According to r²SCAN, monoclinic HgZnCa<sub>2</sub>As<sub>2</sub> (#8) has a calculated density of 5.667 g/cc, an average nearest-neighbor distance of 2.717 Å, an average bond length from Zn to its 4 closest atoms of 2.600 Å and an average bond length from Hg to its 4 closest atoms of 2.799 Å. According to r²SCAN, RbLiZrF6 (P312) has a calculated density of 3.198 g/cc, an average nearest-neighbor distance of 2.109 Å, an a of 5.412 Å, a c-axis length of 6.092 Å and an average of the 6 shortest interatomic distances from the Zr site of 2.016 Å. According to r²SCAN, TiCo2Si (Fm-3m) has a calculated density of 6.901 g/cc, an average nearest-neighbor distance of 2.474 Å, an a of 5.714 Å and an average of the 8 shortest interatomic distances from the Ti site of 2.474 Å. Experimentally, it has a = 5.743 Å. According to r²SCAN, rhombohedral Al<sub>3</sub>In<sub>2</sub>P<sub>4</sub>As (#160) has a calculated density of 3.676 g/cc, an average nearest-neighbor distance of 2.434 Å, an a of 4.014 Å, a c-axis length of 49.47 Å and an average of the 4 shortest interatomic distances from the Al site of 2.421 Å. At the r²SCAN level, tetragonal Cd<sub>3</sub>SnTe<sub>4</sub> (#121) shows a calculated density of 5.287 g/cc, an average nearest-neighbor distance of 2.879 Å, an a of 6.727 Å, a c-axis length of 13.41 Å and an average of the 4 shortest interatomic distances from the Sn site of 3.089 Å. At the GGA-PBEsol level, tetragonal GaRhBa (#129) shows a calculated density of 6.631 g/cc, an average nearest-neighbor distance of 2.757 Å and an a of 4.424 Å. At the GGA-PBEsol level, MgZn3O4 (P-43m) shows a calculated density of 4.986 g/cc, an average nearest-neighbor distance of 1.970 Å, an a of 4.559 Å, an average bond length from Zn to its 4 closest atoms of 1.977 Å and an average bond length from Mg to its 4 closest atoms of 1.965 Å. At the r²SCAN level, tetragonal AuZrGe<sub>2</sub> (#129) shows a calculated density of 9.922 g/cc, an average nearest-neighbor distance of 2.780 Å, an a of 3.908 Å, a c-axis length of 9.499 Å and an average of the 8 shortest interatomic distances from the Au site of 2.762 Å. According to r²SCAN, L12 MnNi3 (Pm-3m) (+1.6% biaxial strain in the (001) plane) has a calculated density of 8.473 g/cc, an average nearest-neighbor distance of 2.507 Å, a shortest Ni nearest-neighbour distance of 2.507 Å, a largest Ni–ligand distance in the first coordination shell of 2.549 Å and a strain along the (001) plane normal of -1.800 %. At the r²SCAN level, trigonal Sn<sub>6</sub>S<sub>5</sub>Se (#164) shows a calculated density of 5.288 g/cc, an average nearest-neighbor distance of 2.913 Å, an a of 4.129 Å, a c-axis length of 20.24 Å and an average of the 6 shortest interatomic distances from the Sn site of 2.920 Å. According to r²SCAN, Hf4AlB2Te (P-6m2) has a calculated density of 10.10 g/cc, an average nearest-neighbor distance of 2.525 Å, an a of 3.497 Å, a c-axis length of 13.82 Å and an average of the 6 shortest interatomic distances from the B site of 2.378 Å. According to r²SCAN, cubic Nb<sub>3</sub>ZrC<sub>4</sub> (#221) has a calculated density of 7.449 g/cc, an average nearest-neighbor distance of 2.267 Å, an a of 4.534 Å and an average of the 6 shortest interatomic distances from the Zr site of 2.267 Å. According to r²SCAN, orthorhombic SnAgAu (#44) has a calculated density of 10.81 g/cc, an average nearest-neighbor distance of 2.809 Å, an a of 3.814 Å, a unit cell dimension b of 4.738 Å, a c-axis length of 7.202 Å and an average of the 4 shortest interatomic distances from the Ag site of 2.820 Å. According to r²SCAN, orthorhombic TiAg<sub>2</sub>Li<sub>2</sub>S<sub>4</sub> (#21) has a calculated density of 3.061 g/cc, an average nearest-neighbor distance of 2.380 Å, an a of 5.912 Å, a unit cell dimension b of 12.47 Å, a c-axis length of 5.971 Å and an average of the 18 shortest interatomic distances from the Li site of 3.665 Å. According to r²SCAN, rhombohedral BiRbSeTe (#160) has a calculated density of 5.840 g/cc, an average nearest-neighbor distance of 3.150 Å, an a of 4.453 Å, a c-axis length of 24.88 Å and an average of the 3 shortest interatomic distances from the Se site of 3.015 Å. According to r²SCAN, CaMgSe2 (R-3m) has a calculated density of 3.976 g/cc, an average nearest-neighbor distance of 2.815 Å, an a of 4.033 Å, a c-axis length of 19.77 Å and an average of the 6 shortest interatomic distances from the Se site of 2.855 Å. At the r²SCAN level, eta-Hf3N2 (R-3m) shows a calculated density of 13.50 g/cc, an average nearest-neighbor distance of 2.268 Å, an a of 3.209 Å, a c-axis length of 23.31 Å and a mean first-shell distance at the Hf site of 2.273 Å. Experimentally, it has a = 3.206, c = 23.26 Å (ε, X-ray powder diffraction). According to r²SCAN, hexagonal Nb<sub>4</sub>SiGeC<sub>2</sub> (#187) has a calculated density of 7.282 g/cc, an average nearest-neighbor distance of 2.330 Å, an a of 3.247 Å, a c-axis length of 12.39 Å and an average of the 12 shortest interatomic distances from the Si site of 2.951 Å. At the r²SCAN level, LuInO3 (P21/m) shows a calculated density of 7.410 g/cc, an average nearest-neighbor distance of 2.123 Å, an a of 5.505 Å, a unit cell dimension b of 3.484 Å, a c-axis length of 8.057 Å and a cell angle beta (conventional cell) of 101.6 deg. Experiment gives LuInO3 (P63cm) a density of 8.3 g/cm³. According to GGA-PBEsol, BaCa3Zn2 (P4mm) has a calculated density of 3.432 g/cc, an average nearest-neighbor distance of 3.175 Å, an a of 3.743 Å, a c-axis length of 13.41 Å and a mean first-shell distance at the Ca site of 3.470 Å. At the r²SCAN level, tetragonal CdZn<sub>2</sub>MgCa (#119) shows a calculated density of 4.699 g/cc, an average nearest-neighbor distance of 2.733 Å, an a of 4.268 Å, a c-axis length of 11.94 Å and an average of the 4 shortest interatomic distances from the Cd site of 2.770 Å. According to r²SCAN, cubic In<sub>5</sub>MgO<sub>8</sub> (#216) has a calculated density of 6.372 g/cc, an average nearest-neighbor distance of 2.135 Å, an a of 9.115 Å and an average bond length from In to its 4 closest atoms of 2.190 Å. At the r²SCAN level, In2Ga2SbAs3 (Cm) shows a calculated density of 5.499 g/cc, an average nearest-neighbor distance of 2.528 Å, an a of 14.00 Å, a unit cell dimension b of 4.245 Å, a c-axis length of 7.379 Å and a cell angle beta (conventional cell) of 99.68 deg. According to r²SCAN, hexagonal Al<sub>3</sub>NiRhIrZr<sub>3</sub> (#174) has a calculated density of 7.800 g/cc, an average nearest-neighbor distance of 2.619 Å, an a of 7.100 Å, a c-axis length of 3.455 Å and an average of the 9 shortest interatomic distances from the Rh site of 2.755 Å.